Computed values

compound	symmetry	theory	volume [Å³/atom]	experiment
GaN2OP	P2_1, no. 4	DFT-r2SCAN	12.5	-
In2O9RhVZn2	C222_1, no. 20	DFT-HSE06	11.3	-
CsGeSe2	C2/m, no. 12	r2SCAN+rVV10	35.2	-
Cu3MoO6	Pa-3, no. 205	r2SCAN+U	11.7	-
CuO2Y	P2/c, no. 13	r2SCAN+U	14.5	-
CoLiO18Sr6Ta4	P-3, no. 147	r2SCAN+rVV10	12.4	-
AuGdO3	Pbcm, no. 57	DFT-r2SCAN	13.8	-
K2HfReO6	Fm-3m	vdW-DF-cx	12.8	-
BaO9V4	P4/n, no. 85	r2SCAN+U	14.7	BaO9V4 (P2/c): volume = 11.73 Å³/atom (250 K, diffraction)
CaTc2Ge2	Imma	DFT-r2SCAN	18.8	-
CuAuWTe4	P21/m	DFT-r2SCAN	27.7	-
HfN4Ti3	Pm-3m, no. 221	DFT-r2SCAN	10.1	-